zinc-blende Si₀.₅Ge₀.₅ was studied in PET-OMAD-S (machine-learned potential), where its hardness (Vickers, empirical estimate) equals 7.013 GPa, its v_L (polycrystal) equals 5.926 km s⁻¹, its S-wave velocity of the polycrystalline material equals 3.432 km s⁻¹ and its Debye temperature Θ_D from the average sound velocity equals 409.7 K.
ordered In₀.₇₅Ga₀.₂₅N [P4̄3m, no. 215] was studied in PBEsol, where its hardness (Vickers, empirical estimate) equals 9.280 GPa, its v_L (polycrystal) equals 5.792 km s⁻¹, its S-wave velocity of the polycrystalline material equals 3.013 km s⁻¹ and its Debye temperature Θ_D from the average sound velocity equals 412.4 K.
In the lab, Si (Fd-3m) shows a Knoop hardness of 1150 kgf/mm² (cubic, 298 K), a longitudinal speed of sound of 8.43 km/s (approximate), a transverse speed of sound of 5.33 km/s and a Debye temperature of 658 K (diamond, below 4 K). diamond cubic Si was studied in modified Tersoff (force field), where its hardness (Vickers, empirical estimate) equals 9.820 GPa, its v_L (polycrystal) equals 8.925 km s⁻¹, its S-wave velocity of the polycrystalline material equals 5.281 km s⁻¹ and its Debye temperature Θ_D from the average sound velocity equals 641.6 K.
When GaSb (F-43m) is measured, the Knoop hardness is 4.48 GPa (sphalerite, varies by 0.27 GPa with indenter orientation), the longitudinal speed of sound is 4.26 km/s (298 K), the transverse speed of sound is 2.52 km/s and the Debye temperature is 269 K (from the low-temperature elastic constants, on a single crystal). Within PET-OMat-S+D3(BJ) (machine-learned potential), zinc-blende GaSb [F4̄3m, no. 216] is found to have a hardness (Vickers, empirical estimate) of 4.643 GPa, a v_L (polycrystal) of 4.029 km s⁻¹, a S-wave velocity of the polycrystalline material of 2.360 km s⁻¹ and a Debye temperature Θ_D from the average sound velocity of 254.1 K.